First-principles data

Al4AsP3 (space group No. 215) was studied in PET-OMat-S (machine-learned potential), where its mean atomic volume equals 21.5 Å³ per atom. Within SevenNet-0 (machine-learned potential), monoclinic HfO2 (space group P21/c) is found to have a mean atomic volume of 11.6 Å³ per atom. When it is measured, the volume is 11.53 Å³/atom (diffraction). Au2O3 (space group No. 43) was studied in DFT (r2SCAN), where its mean atomic volume equals 13.3 Å³ per atom. Experimentally, Au2O3 (Fdd2) has a volume of 12.95 Å³/atom (diffraction). VNbO4 (space group No. 65) was studied in MACE-MPA-0 (machine-learned potential), where its mean atomic volume equals 11.6 Å³ per atom. Within SevenNet-l3i5 (machine-learned potential), GaAlTeO6 (space group No. 113) is found to have a mean atomic volume of 10.4 Å³ per atom. 4H-NbSe2 (space group No. 187) was studied in PBE+D3(BJ), where its mean atomic volume equals 20.7 Å³ per atom. Measurements on it find a volume of 22.24 Å³/atom (diffraction). Within PET-OMat-S+D3(BJ) (machine-learned potential), Cd8TeSe6S (space group No. 216) is found to have a mean atomic volume of 29.0 Å³ per atom. Within DFT (PBEsol), HfTi2Nb3C6 (space group No. 12) is found to have a mean atomic volume of 10.9 Å³ per atom. Ta2NbC3 (space group No. 71) was studied in DFT (PBE), where its mean atomic volume equals 11.2 Å³ per atom. Within PBE+D3(BJ), SnZnSe2 (space group No. 160) is found to have a mean atomic volume of 26.9 Å³ per atom. KRb2Ti3P3Br6 (space group No. 189) was studied in DFT (PBEsol), where its mean atomic volume equals 28.5 Å³ per atom. Within PET-OMat-S (machine-learned potential), Fe2Ni2Tl2TeS3 (space group No. 5) (remark: not the ground state) is found to have a mean atomic volume of 20.4 Å³ per atom. InGaS2 (space group No. 164) was studied in r2SCAN+D3(BJ), where its mean atomic volume equals 23.9 Å³ per atom. cubic perovskite YAlO3 (space group Pm-3m) was studied in MACE-MPA-0+D3(BJ) (machine-learned potential), where its mean atomic volume equals 10.0 Å³ per atom. Measurements on YAlO3 (P63/mmc) find a volume of 12.34 Å³/atom (diffraction). Ti2ZrNbGe2Si6 (space group C222) was studied in r2SCAN+D3(BJ)-ATM, where its mean atomic volume equals 15.0 Å³ per atom. pyrite-type PdS2 was studied in DFT (PBE), where its mean atomic volume equals 17.6 Å³ per atom. Measurements on PdS2 (Pbca) find a volume of 18.99 Å³/atom (diffraction). Bi3Sb3Se4Te5 (space group Cm) was studied in PBE+D3(BJ), where its mean atomic volume equals 30.3 Å³ per atom. Sr5P3O12 (space group No. 2) was studied in DFT (PBE), where its mean atomic volume equals 12.6 Å³ per atom. Ge2SiN4 (space group P21/m) was studied in DFT (PBE), where its mean atomic volume equals 12.0 Å³ per atom. Within r2SCAN+rVV10, PbGeSe2 (space group Pmn21) is found to have a mean atomic volume of 26.4 Å³ per atom. Within PBE+D3(BJ), SeO3 (space group No. 12) is found to have a mean atomic volume of 12.1 Å³ per atom. In experiments on SeO3 (P-421c), the volume is 15.32 Å³/atom (diffraction). Within DFT (PBE), Ni2GeSi (space group No. 11) is found to have a mean atomic volume of 13.0 Å³ per atom. Within PET-OMat-S (machine-learned potential), Ni3S2 (space group R32) is found to have a mean atomic volume of 13.4 Å³ per atom. Experimentally, it has a volume of 13.60 Å³/atom (diffraction). Within rigid-ion Morse (force field), MgSiO3 (space group No. 12) is found to have a mean atomic volume of 10.2 Å³ per atom. In experiments on MgSiO3 (Pbca), the volume is 10.39 Å³/atom (diffraction). Within PET-OMat-S (machine-learned potential), BaNa9 (space group No. 187) is found to have a mean atomic volume of 40.0 Å³ per atom. Within PET-MAD-S 1.6 (machine-learned potential), Ga2Al2SbAs3 (space group No. 156) is found to have a mean atomic volume of 24.4 Å³ per atom. Within PET-OMat-S (machine-learned potential), TiNb5W2C4 (space group Pm) is found to have a mean atomic volume of 13.7 Å³ per atom. layered LiCoO2 was studied in CHGNet 0.3.0+D3(BJ) (machine-learned potential), where its mean atomic volume equals 8.0 Å³ per atom. As measured, LiCoO2 (R-3m) has a volume of 8.06 Å³/atom (diffraction). TiWAl (space group No. 42) was studied in PET-OMat-S (machine-learned potential), where its mean atomic volume equals 16.1 Å³ per atom. Within DFT (r2SCAN), CaCdBi4O12 (space group Pm) is found to have a mean atomic volume of 14.3 Å³ per atom. Ta2V (space group No. 139) was studied in DFT (PBEsol), where its mean atomic volume equals 16.1 Å³ per atom. Within DFT (PBEsol), W3GeSi5 (space group No. 8) is found to have a mean atomic volume of 13.6 Å³ per atom.